Formula, Space group, Case, Theory, Remark, Result, expt.
Cu₂FN, P4̄m2, -1.6% isotropic strain within the (001) plane, DFT (PBEsol), -, calculated band-gap energy 0.00 eV, -
molybdenum tantalum tin selenide (MoTaSnSe₆), P3m1, P = 4 GPa, PBE+D3(BJ), -, electronic density of states near the Fermi level (within about 0.2 eV) 0.346 states/eV per atom, -
zirconium niobium tungsten nitride (Zr₃Nb₂WN₆), Cmmm, -, DFT (r2SCAN), -, electronic density of states near the Fermi level (within about 0.4 eV) 0.442 states/eV per atom, -
cobalt ruthenium platinum carbide (Co₆RuPtC₂), P4/mmm, -, MACE-MPA-0 (machine-learned potential), -, bulk modulus K 236 GPa, -
wurtzite AlSb, P63mc, +1.5% biaxial strain in the (0001) plane, DFT (PBEsol), -, volume 30.0 Å³ per atom, unstrained AlSb (F-43m): volume = 28.86 Å³/atom (diffraction)
Al₂BGaN₄, Cm, -, optB88-vdW, doubtful, directional harmonic mean hole mass ⟨1/m_h*⟩⁻¹ 0.834 m_e, -
TiSiO4, P63mc, -, GW (G₀W₀@PBEsol), -, calculated minimum direct band gap 7.195 eV, -
wurtzite CdS, -, hexagonal wurtzite as starting point, revPBE, doubtful: it includes the strain energy of another functional's geometry, total energy with respect to the P63mc structure -0.88 meV per atom, -